Computed values

Within GLLB-SC, CaBi2O4 (Fd-3m) is found to have a theoretical energy band gap of 3.66 eV.
Within r²SCAN, half-Heusler ScAuSn is found to have a theoretical energy band gap of 0.23 eV.
Al2SbF (P-6m2) was studied in rev-vdW-DF2, where its theoretical energy band gap equals 0.00 eV.
Experimentally, unstrained O3 Sn1 Zn1 (R-3) has an optical gap of 3.7 eV (at an unstated temperature, by optical absorption). Within HSE06@PBE, O3 Sn1 Zn1 (R32) (ε_biax = +2.4% in the (0001) plane) is found to have a theoretical energy band gap of 2.53 eV.
Measurements on YbSe (Fm-3m) find a band gap of 1.35 eV (lower end of a quoted experimental range). Within GGA-PBEsol, rock-salt YbSe (Fm-3m) (remark: doubtful; 4f levels left out) is found to have a theoretical energy band gap of 1.65 eV.
Experiment gives unstrained BaTiO3 (phase not stated) a band gap of 3.41 eV (polycrystal, thermal gap extrapolated to 0 K from high-temperature redox enthalpies, high-temperature equilibrium conductivity). Within HSEsol, orthorhombic perovskite BaTiO3 (ε_biax = +2.4% in the (001) plane) is found to have a theoretical energy band gap of 3.51 eV.
CuAu-ordered GaAlAs2 (P-4m2) was studied in PBE0, where its theoretical energy band gap equals 2.42 eV.
Within PBE+D3, As1 In4 P3 (R3m) (applied [1-100]–[0001] shear of +3.38%) is found to have a theoretical energy band gap of 0.39 eV.
PbSi3C2Ge2 (Cmm2) (-2% uniaxial strain along [001]) was studied in r²SCAN, where its theoretical energy band gap equals 0.00 eV.
Experimentally, GaAs (F-43m) has a band gap of 1.4 eV (300 K). Within GW (G0W0 from PBE), WZ GaAs is found to have a theoretical energy band gap of 1.28 eV.
Within GW (G0W0 from PBEsol), cubic PbTiO3 (Pm-3m) is found to have a theoretical energy band gap of 3.06 eV.
La1 Na1 O6 Ru2 (Amm2) (ε_biax = +2% in the (001) plane) was studied in GGA-PBE, where its theoretical energy band gap equals 0.00 eV.